First-principles data

| compound | space group | system | theory | remark | result | measured |
|---|---|---|---|---|---|---|
| Al₃NPAs | P3m1, No. 156 | -0.5% biaxial strain in the (11-20) plane | r²SCAN | - | volume 17.5 Å³ per atom | - |
| SrSbAs2 | C2/m | - | PBEsol | - | formation energy -0.50 eV per atom | - |
| CsBeAs | P4/nmm, No. 129 | - | r²SCAN | doubtful | mean electronic relative permittivity 7.759; long-wavelength refractive index (mean over directions) 2.785 | - |
| Ga₂AlNP₂ | P3m1, No. 156 | +3% biaxial strain in the (0001) plane, other dimensions held | TM | - | mean in-plane stress, positive in tension 6.326 GPa | - |
| TaSi | Cmcm, No. 63 | - | HSE06 | - | volume 15.1 Å³ per atom | - |
| cubic ZnTe | - | +4.5% shear strain between [001] and [110] | PBEsol | without LO-TO splitting | highest zone-center phonon frequency 184 cm⁻¹ | unstrained ZnTe (zinc blende, F-43m): highest zone-centre phonon 177 cm⁻¹ (single crystal, 300 K, off-resonance Raman) |
| CaLa₂GeN | P4/mmm, No. 123 | on the lattice of CaLa2SnN | PET-MAD-S 1.6 (machine-learned potential) | - | lowest optical phonon at the zone centre (negative if imaginary) 53.39 cm⁻¹ | - |
| Ce₂Ru₂Zn | Immm, No. 71 | on the lattice of La2Ru2Zn | MACE-MPA-0 (machine-learned potential) | - | lowest optical phonon at the zone centre (negative if imaginary) -57.36 cm⁻¹ | - |
| SrCu₂In₂ | I4/mmm, No. 139 | - | PBEsol | - | resistivity from phonons at 300 K (in the basal plane) 9.265 μΩ cm; resistivity from phonons at 300 K (along c) 14.64 μΩ cm; electron-phonon coupling constant λ 0.342; electrons' mean free path at 300 K 11.01 nm | - |
| CaSn₂Se₃ | P3̄m1, No. 164 | - | r²SCAN | - | computed band gap 0.54 eV | - |
| GaAlSe₃ | Cmc2₁, No. 36 | - | rVV10 | - | bulk modulus 38 GPa | - |
| HfZrLi2 | P4mm | - | HSE06 | - | elastic constant C13 17.49 GPa; elastic constant C33 35.46 GPa; elastic constant C44 18.79 GPa; Poisson's ratio (Hill average) 0.228; longitudinal speed of sound in a polycrystal 3.517 km/s; transverse speed of sound in a polycrystal 2.088 km/s | - |
| RbNaSe | P4/nmm, No. 129 | - | PBEsol | without LO-TO splitting | highest zone-center phonon frequency 197 cm⁻¹ | - |
| TaNb5 | C2/m | - | HLE17 | - | density of states within about 0.2 eV of the Fermi level 1.635 states/eV per atom | - |
| ordered PbS₀.₄Se₀.₆ | I4/mmm, No. 139 | - | HSE06 | - | computed band gap 0.77 eV | - |
| BeCu₂SnSeS₃ | P1, No. 1 | at 5 GPa | PBEsol | without LO-TO splitting | highest zone-center phonon frequency 573 cm⁻¹ | - |
| CdRh₂Sn | Fm3̄m, No. 225 | - | PBEsol | - | formation energy -0.37 eV per atom | - |
| Sr₅Ga | P4/mmm, No. 123 | - | AM05 | - | volume 44.3 Å³ per atom | - |
| Mg₄GeSe₃S₂ | Cm, No. 8 | - | r²SCAN | - | volume 19.9 Å³ per atom | - |
| TaNbSi2C4 | P3m1 | - | PET-OMAD-S (machine-learned potential) | - | elastic constant C44 38.47 GPa; Poisson's ratio (Hill average) 0.341; longitudinal speed of sound in a polycrystal 6.798 km/s; transverse speed of sound in a polycrystal 3.342 km/s; elastic Debye temperature 485.2 K | - |
| IrSF | P3m1 | at 6 GPa | r2SCAN+D3(BJ) | - | lowest optical phonon at the zone centre (negative if imaginary) 279.8 cm⁻¹ | - |
| ZnSnF₆ | Fm3̄m, No. 225 | - | r²SCAN | without LO-TO splitting | highest zone-center phonon frequency 655 cm⁻¹ | - |
| Zr₂PbAsTe₂ | P4̄m2, No. 115 | - | r2SCAN+D3(BJ) | - | density of states within about 0.2 eV of the Fermi level 0.353 states/eV per atom | - |
| InSn | P4/mmm, No. 123 | - | PBEsol | - | volume 26.1 Å³ per atom | - |